First-principles data

Formula; Space group; System; experimental value; Method; Remark; Result
CeNiC2; Amm2; -; -; r2SCAN+D4; -; bulk modulus 143 GPa
tetragonal Mn₂B; I4/mcm, #140; -; -; revTPSS; in its own antiferromagnetic order; net magnetic moment 0.00 μB per atom
Nb₂CAs MAX phase; P6₃/mmc, #194; -; -; r2SCAN; the same as without the splitting, since it is a metal in r²SCAN; highest phonon at Γ with LO-TO splitting 597 cm⁻¹
B2 HfCo; Pm3̄m, #221; -; a = 3.165 Å (primitive cubic, powder, mechanically alloyed); B3LYP; -; lattice constant a 3.222 Å
Zr₂InC MAX phase; -; -; -; revPBE; -; formation energy -0.70 eV per atom
Mn₅Si₃O₁₂ garnet; -; -; -; PBE+D3; D3 may have made this false; formation energy -2.08 eV per atom
Ba2Cu3O4Cl2; I4/mmm; -; ordered moment 0.58 μB (for Cu, 5 K, neutron powder diffraction); r2SCAN0; -; spin moment of Cu 0.76 μB
alpha-Al2O3; R-3c; -; shear modulus 160 GPa (density 4000 kg/m3, read from graph), Young's modulus 400 GPa (rhombohedral, ceramic, 293 K), Poisson's ratio 0.25 (engineering ceramic), C11 497 GPa (corundum, 298 K), C12 163.97 GPa (trigonal, single crystal, 300 K), C13 113 GPa (corundum, single crystal, 298 K); rev-vdW-DF2; -; "isotropic shear modulus 153 GPa; isotropic Young's modulus 378 GPa; isotropic Poisson's ratio 0.236; elastic constant C11 464 GPa; elastic constant C12 152 GPa; elastic constant C13 113 GPa"
monoclinic CeWO₄Cl; Pc, #7; -; -; r2SCAN+D3; -; spin moment of Ce 0.95 μB
monoclinic Li₂SO₄·H₂O; P2₁, #4; -; -; rVV10; -; theoretical band gap 5.47 eV
gamma′-Fe₄N; Pm3̄m, #221; -; formation enthalpy -10.67 kJ/mol (298 K); PET-OMat (a learned potential that was trained on PBE), at its own relaxed structure and not DFT's; -; formation energy -0.04 eV per atom
trigonal CsTa₃O₆(SeO₃)₂; P3̄m1, #164; geometry: r2SCAN; -; an optimally tuned hybrid with spin-orbit coupling; -; theoretical band gap 4.85 eV